Computed values

compound, space group, case, theory, remark, cell volume per atom [Å³/atom], expt.
zinc-blende boron monophosphide, -, under uniaxial strain of +1.5% in the [111] direction, MACE-MPA-0 (machine-learned potential), -, 11.7, unstrained BP (F-43m): volume 11.68 Å³/atom (diffraction)
half-Heusler lithium zinc arsenide, "F-43m, cubic", P = 8 GPa, PET-MAD-S 1.6+D3(BJ) (machine-learned potential), -, 15.0, -
Hg4TeS3, P-43m, -, PBEsol, -, 27.7, -
AlTi2N MAX phase, -, under biaxial strain of +2.4% in the (0001) plane, PBEsol, -, 13.3, -
ordered Al0.5In0.5Sb, "P-4m2, tetragonal", -, PET-OMAD-S (machine-learned potential), -, 31.7, -
zinc-blende CdSe, F-43m, -, PBEsol, -, 28.2, CdSe (P63mc): volume 28.05 Å³/atom (diffraction)
magnesium germanium nitride, "R-3m, rhombohedral", under biaxial strain of +1.5% in the (0001) plane, PBEsol, -, 9.7, -
ordered BeTe0.25Se0.75, "P-43m, cubic", -, rSCAN, -, 18.5, -
Hf2VN3, P-3m1, -, PET-OMAD-S (machine-learned potential), -, 10.4, -
CsCl-type LuCd, Pm-3m, -, optB88-vdW, -, 23.9, -
D022 titanium trialuminide, "I4/mmm, tetragonal", P = 1.5 GPa, EAM (force field), doubtful: it relaxed to a cell whose proportions differ from the given one's by over 8%, 16.5, -
WTa2N3, "P-6, hexagonal", -, rVV10, -, 11.6, -
Ga2BP3, P3m1, -, PBEsol, -, 17.2, -
D03 AlCu3, -, -, PBEsol, -, 12.0, -
Al2In2P3As, "P3m1, trigonal", -, LDA, -, 23.0, -
wolfram, -, -, PW91, -, 16.2, "volume 15.85 Å³/atom (298 K, diffraction)"
ordered W0.5Mo0.5N, "P-6m2, hexagonal", -, PBEsol, -, 10.0, -
Sn2Ni2ZrHf, "P-4m2, tetragonal", -, PET-OMAD-S (machine-learned potential), -, 18.5, -
delta′-Al3Li, -, -, revTPSS, -, 16.0, -
rock-salt hafnium monocarbide, "Fm-3m, cubic", under uniaxial strain of +1.5% in the [001] direction, PBEsol, -, 12.3, -
Ba2AlTaO6, Fm-3m, -, MACE-MPA-0 (machine-learned potential), -, 13.0, -
cubic Laves phase Mo2Zr, -, -, PBEsol, -, 17.8, volume 18.20 Å³/atom (diffraction)
Pd, Fm-3m, +1.5% biaxial strain in the (001) plane, GFN1-xTB (tight binding), -, 15.8, unstrained Pd (Fm-3m): volume 14.75 Å³/atom (diffraction)
calcite (calcium carbonate), -, -, PBEsol, -, 12.2, volume 12.27 Å³/atom (diffraction)